DFT results

## Ag2 Ga1 (P-62m), under biaxial strain of +0.5% in the (0001) plane
DFT (PBE) results
remark: doubtful
density of states N(E) averaged over approximately EF ± 0.2 eV: 0.297 states/eV per atom

## BP (R-3m)
PBE+D3(BJ) results
calculated band gap Eg: 0.83 eV
lab value: BP (zinc blende, F-43m): band gap 2.0 eV

## Ge3 P4 (P31c)
DFT (PBEsol) results
ΔEf: 0.14 eV/atom

## Ag1 Cu1 Sn1 (I4/mmm), +1.2% [110] uniaxial strain
DFT (PBE) results
density of states N(E) averaged over approximately EF ± 0.2 eV: 0.324 states/eV per atom
E(ε) − E(0): 0.500 meV atom⁻¹
longitudinal stress in uniaxial tension (+) or compression (−): 0.720 GPa

## In2 N1 P1 (P-4m2), at 2 gigapascals
WC results
atomic volume: 20.0 Å³ per atom

## anhydrite (CaSO4) (Cmcm)
DFT (PBEsol) results
electron band mass: 0.52 m₀

## Mg2 O3 Zn1 (P-3m1)
revPBE+U+D4 results
atomic volume: 11.3 Å³ per atom

## Cd1 I4 Pb1 (P3m1)
optB88-vdW+U results
electron band mass: 0.51 m₀

## lonsdaleite Ge, under biaxial strain of +2.4% in the (0001) plane
SevenNet-l3i5 (machine-learned potential) results
minimum optical phonon frequency ω_min at the Γ point (imaginary modes negative): 66.93 cm-1

## Lu3NbO7 (Cmcm)
AM05 results
calculated minimum direct band gap: 2.923 eV
lab value: Lu3NbO7 (alloy, Fm-3m): band gap 3.8 eV (absorption edge in optical transmission)

## C4 Nb1 Ta2 V1 (Pmm2)
r2SCAN+rVV10 results
remark: doubtful: the average over energy may be far from the value at the Fermi level itself, and can even change the other way
density of states N(E) averaged over approximately EF ± 0.2 eV: 0.398 states/eV per atom

## Na4Mg2SeS3 (Amm2)
DFT (r2SCAN) results
ρ_calc: 2.065 g/cm3
average nearest-neighbor distance: 2.644 Å

## Ca1 F2 Na2 O1 (P4/mmm), +0.5% [001] uniaxial strain
revPBE+D3(BJ) results
atomic volume: 17.0 Å³ per atom

## NbTi3Ge4 (Pmmm), +4.5% shear strain between [100] and [001]
DFT (PBEsol) results
density of states N(E) averaged over approximately EF ± 0.2 eV: 0.582 states/eV per atom
E(ε) − E(0): 16.19 meV atom⁻¹
shear stress: 7.305 GPa

## Ge1 Ni4 Si3 (P21)
DFT (PBEsol) results
unit cell dimension a: 5.205 Å
b: 5.596 Å
lattice constant c: 6.672 Å
ρ_calc: 6.694 g/cm3
average nearest-neighbor distance: 2.279 Å
cell angle beta (conventional cell): 90.02 deg

## Mo2 S1 Se3, 2D slab
HSE06@PBE results
calculated band gap Eg: 2.11 eV

## MgAl2O4 (I4/mmm)
SevenNet-l3i5 (machine-learned potential) results
atomic volume: 10.0 Å³ per atom
lab value: MgAl2O4 (Fd-3m): volume 9.42 Å³/atom (diffraction)

## B2 N3 Sb1 (Amm2)
DFT-LDA results
remark: doubtful: it includes the strain energy of another functional's geometry
ΔEf: -0.40 eV/atom

## C5 Ge1 Si4 (I-4)
GFN1-xTB (tight binding) results
atomic volume: 11.5 Å³ per atom

## Al1 N2 Sc1 (R-3m)
DFT (r2SCAN) results
atomic volume: 9.9 Å³ per atom

## Al1 N3 Sc2 (Immm)
LDA (VWN) results
calculated minimum direct band gap: 1.483 eV

## In2 S1 Se1 (P-3m1), under biaxial strain of -1.5% in the (0001) plane
PET-OMAD-S+D3(BJ) (machine-learned potential) results
minimum optical phonon frequency ω_min at the Γ point (imaginary modes negative): 22.58 cm-1

## LaZrNO2 (Pmma)
DFT (PBEsol) results
calculated band gap Eg: 1.32 eV
lab value: LaZrNO2 (Pnma): band gap 2.8 eV

## Al9 Nb2 Ta1 Ti4 (Pmmm), ε_biax = +3% in the (010) plane, all other strains zero
DFT (PBEsol) results
density of states N(E) averaged over approximately EF ± 0.4 eV: 0.633 states/eV per atom

## BiTiO3 (R3m)
SevenNet-0 (machine-learned potential) results
remark: without LO-TO splitting
highest optical phonon frequency at Γ: 483 cm-1

## Ge1 Pt2 Si1 (Pmc21), +1.5% uniaxial deformation along [010], cell otherwise fixed
LAK results
density of states N(E) averaged over approximately EF ± 0.4 eV: 0.231 states/eV per atom

## N2 Si1 Zn1 (R3m)
r2SCAN+rVV10 results
harmonic mean of the directional hole effective masses: 0.655 m₀

## Si2 Tc2 Th1 (I4/mmm), under biaxial strain of +1.6% in the (001) plane
WC+SOC results
calculated band gap Eg: 0.00 eV

## Al1 C2 Nb1 (P63mc)
DFT (PBEsol) results
remark: doubtful; without LO-TO splitting
highest optical phonon frequency at Γ: 777 cm-1

## Al1 Ni1 (P213)
DFT-LDA results
remark: doubtful: it includes the strain energy of another functional's geometry
ΔEf: -0.65 eV/atom
lab value: Al1 Ni1 (Pm-3m): formation enthalpy -132.6 kJ/mol (solution calorimetry)

## C2 Ge2 Pb1 Ta3 (Cmm2)
DFT (r2SCAN) results
ΔEf: 0.43 eV/atom

## Cd1 O2 Sn1 (P4mm)
HSE06@PBE results
calculated band gap Eg: 1.19 eV